DFT results

We ran DFT (PBEsol) on Sr substituting for Ta (site 1 of 2) in BiTaO4 [P-1] (1 in 4) and found that its calculated widest gap near the Fermi level is 1.802 eV and its calculated gap between filled and empty levels is 0.141 eV. Experimentally, undoped BiTaO4 (P-1) has a band gap of 2.77 eV (powder, UV-visible diffuse reflectance).
We ran r2SCAN+D3(BJ) on a neutral Ga vacancy (site 5 of 5) in Ga5AlN6 [Pm] (24-atom cell) and found that its net spin moment of the cell is 3 μB and its largest spin moment on one atom is 0.630 μB.